Computed values

* stannite-type AZTS: r2SCAN highest phonon frequency at q = 0 for the cell used in the calculation 342.4 1/cm
* MoPd₃ [P6₃/mmc]: PBEsol bulk elastic modulus 239 GPa
* Ga₂AlPAs₂ [Cm]: SOGGA11 formation energy -0.42 eV/atom
* Gd₃CuAg₂O₆ [C2/m]: MACE-MPA-0 (machine-learned potential) polycrystalline shear modulus in the Voigt-Reuss-Hill approximation 30.36 GPa, VRH Young's modulus 83.13 GPa, highest phonon frequency at q = 0 for the cell used in the calculation 574.4 1/cm, formation energy referenced to the R-3m phases of GdCuO₂ and GdAgO₂ 14.39 meV per atom, Poisson's ratio νH in the Hill approximation 0.369, longitudinal wave velocity of the polycrystalline aggregate 4.646 km/s
* LaAg₂Al₂ [I4/mmm], under 6 GPa: HSEsol DOS within ~0.2 eV of EF 0.429 states/eV per atom
* MoO3 [R-3c]: HSE06 theoretical band-gap energy 1.36 eV; vs experiment: MoO3 (Pnma): band gap = 2.8 eV (powder, diffuse reflectance)
* BaPt5 [P6/mmm]: PBEsol formation energy -0.47 eV/atom
* PbHg₄Se₅ [Imm2]: r²SCAN+rVV10 theoretical band-gap energy 0.72 eV
* MgCdSi2P4 [I-4]: r2SCAN formation energy -0.41 eV/atom
* SrTiPt₂Sn [I-4m2]: HSE06 DOS within ~0.2 eV of EF 0.567 states/eV per atom, polycrystalline shear modulus in the Voigt-Reuss-Hill approximation 25.48 GPa, VRH Young's modulus 70.99 GPa, elastic tensor component C11 130.6 GPa, elastic tensor component C12 92.55 GPa, elastic tensor component C13 99.60 GPa
* Nb₂W₃Co₄ [P-3m1]: r2SCAN formation energy 0.09 eV/atom
* ZrNbGe2Sb2 [P4mm], -3% biaxial strain in the (001) plane, other dimensions held: HSE06 DOS within ~0.2 eV of EF 0.201 states/eV per atom, strain energy Es 35.04 meV per atom, mean in-plane normal stress in the tension-positive convention -10.18 GPa
* ZrRhPdCu [Pmmm]: r2SCAN volume per atom 15.1 Å³ per atom
* CaY₃Pt₄Mg₂ [C2]: PBEsol bulk elastic modulus 98 GPa
* Ta₃Zr₃CN₂ [P3m1]: r²SCAN-L DOS within ~0.2 eV of EF 0.531 states/eV per atom
* Pb₂Zn₅S₅Te₂ [R3m]: vdW-DF2 theoretical band-gap energy 0.00 eV
* Li₃VTe₄ [P-43m]: HSE06 theoretical smallest direct gap 2.078 eV
* SrLiCu₂ [R-3m]: WC (remark: doubtful) DOS within ~0.2 eV of EF 0.365 states/eV per atom
* RhTeS2 [C2/m]: PBEsol volume per atom 20.6 Å³ per atom
* In2GaAlAs4 [I-4]: HSE06 theoretical band-gap energy 1.20 eV
* aluminium diboride (AlB₂) [P6/mmm]: PBEsol volume per atom 8.5 Å³ per atom
* SnSiO4 [Cmmm], +3% biaxial strain in the (010) plane: MACE-MPA-0 (machine-learned potential) volume per atom 10.8 Å³ per atom
* CaMgRh2N2 [P4/mmm]: PBEsol formation energy -0.45 eV/atom
* CaPdAl6 [P4/mmm], -1.6% biaxial strain in the (001) plane: HISS (remark: without LO-TO splitting) highest phonon wavenumber at q = 0 (without LO–TO splitting) 414 1/cm
* RbAgSiF₆ [P312]: PBEsol (remark: doubtful) orientationally averaged effective hole mass (harmonic average) 8.266 m_0
* Mo4ZnGeC2 [P-6m2]: r2SCAN theoretical band-gap energy 0.00 eV
* ScCo₂Al [Fm-3m]: r²SCAN+SOC DOS within ~0.2 eV of EF 0.128 states/eV per atom
* CsInBr₂ [R-3m]: LDA theoretical smallest direct gap 2.506 eV
* Al₄NP₂As [Pmm2], uniaxial strain ∥ [001]: +1%: r2SCAN maximum first-shell bond length around arsenic 2.396 Å
* B19 WIr [Pmma]: PBEsol electron-phonon resistivity at 300 K 10.2 μΩ cm
* Ca₃GaO [Pm-3m], (001) biaxial strain, ε∥ = +1.6%, ε⊥ = 0: r2SCAN theoretical band-gap energy 0.00 eV
* MgHgIn₂F₁₀ [P-1]: PBEsol (remark: doubtful) orientationally averaged effective hole mass (harmonic average) 5.305 m_0